Computed values

| formula | space group | expt. | functional | remark | ΔHf [eV/atom] |
|---|---|---|---|---|---|
| CuAg3Ge2S6 | P1 | - | GGA-PBEsol | - | -0.25 |
| Ga8N3As4Sb | P3m1 | - | PET-MAD-S 1.6 (machine-learned potential) | - | -0.11 |
| NaBH3 | P-1 | - | PET-OMAD-S (machine-learned potential) | - | -0.31 |
| EuIn2Ir4Ge4 | I-42m | - | HSE | doubtful: it includes the strain energy of another functional's geometry | -0.62 |
| BiBr3 | R-3 | BiBr3 (P21/c): formation enthalpy -276.1 kJ/mol, or -0.7154 eV/atom (298 K) | r2SCAN+D3(BJ) | - | -1.03 |
| Sc3Au2Cu | P-3m1 | - | rSCAN | doubtful: it includes the strain energy of another functional's geometry | -0.68 |
| Ca2Pd2Ge | C2/c | - | r2SCAN+SOC | doubtful: it includes the strain energy of another functional's geometry | -0.80 |
| Y5ScGa2O2 | Amm2 | - | GGA-PBEsol | - | -1.53 |
| Nb4Mo3Cr | P4/mmm | - | MACE-MPA-0 (machine-learned potential) | - | -0.06 |
| L12 Pt3Sn | - | formation enthalpy -200.8 kJ/mol (298 K, direct calorimetry) | r2SCAN+D3(BJ)-ATM+SOC | doubtful: it includes the strain energy of another functional's geometry | -0.37 |
| InAu2Sb | P-6m2 | - | LDA | doubtful: it includes the strain energy of another functional's geometry | -0.18 |
| Cd3HgSeS3 | Amm2 | - | r²SCAN | - | -0.64 |
| Rb2CdSn | Cmcm | - | WC | doubtful: it includes the strain energy of another functional's geometry | -0.20 |
| Cu4Ge2S2Te3Se | P1 | - | GGA-PBEsol | - | -0.16 |
| In3GaAl4Sb7As | Pm | - | r²SCAN | - | -0.26 |
| Cd4ZnSe2Te3 | R3m | - | GGA-PBEsol | - | -0.44 |